crystal	symmetry	case	method	remark	cell volume per atom [Å³/atom]	lab value
PtIr2Si2	P-3m1	-	TM	-	14.3	-
WIrO4	Cmmm	ε_biax = -1% in the (100) plane	r²SCAN	-	11.0	-
Be2SnPbBi4	I-4	-	GGA-PBEsol	-	30.8	-
Nb11Ru	Immm	-	PET-OMAD-S (machine-learned potential)	-	17.1	-
ZrPtSe2Te2	P-3m1	-	rev-vdW-DF2	-	24.8	-
Cu3IrIn8	Pm-3m	at 3 GPa	r²SCAN	-	20.3	-
Zr6Sn3N2	C2/m	-	GGA-PBEsol	-	18.8	-
TiMoTaSe6	P3m1	-	LDA	-	19.6	-
MnFe6Ge6	Immm	-	GGA-PBEsol	-	12.9	-
Ra2LaOsO6	Fm-3m	+3% biaxial strain in the (001) plane	GGA-PBEsol	-	16.7	-
Ta2Cr	I4/mmm	uniaxial [110] strain of -0.5%	GGA-PBEsol	-	15.5	-
Sr2FeNbO6	Fm-3m	-	PET-OMat-S (machine-learned potential)	-	12.6	-
MgNbRh2	Fm-3m	-	HISS	-	15.0	-
Zr10MnW	P-1	-	GGA-PBEsol	-	20.5	-
Ti4MoSe8	C2/m	-	PET-OMat-S (machine-learned potential)	-	20.9	-
Tl2MnGeTe4	I-42m	-	r²SCAN	-	32.2	volume = 30.70 Å³/atom (175 K, diffraction)
ordered Sn0.5Ge0.5SSe	Cm	-	r²SCAN+D3(BJ)	-	22.9	-
BaMnO3	P-3m1	-	SevenNet-0 (machine-learned potential)	not the ground state	13.4	BaMnO3 (P63/mmc): volume = 13.54 Å³/atom (diffraction)
C52H32N6	P-1	under 1.5 GPa	rVV10	doubtful: the cell isn't fully relaxed	9.3	C52H32N6 (P-1) at ambient pressure: volume = 10.63 Å³/atom (295 K, diffraction)
LaPdInGa2	Imm2	ε_biax = +4.5% in the (100) plane	r²SCAN	-	22.7	-
AgCuInGaSe4	I-4	ε_biax = +1% in the (100) plane	SOGGA	-	24.1	-
Ca2TaO3	Immm	under 8 GPa	mBEEF	-	11.9	-
SnGe5Se5Te	P3m1	-	optB88-vdW	-	25.3	-
ordered Hf0.6Zr0.4Se1.4Te0.6	P3m1	-	rev-vdW-DF2	-	26.6	-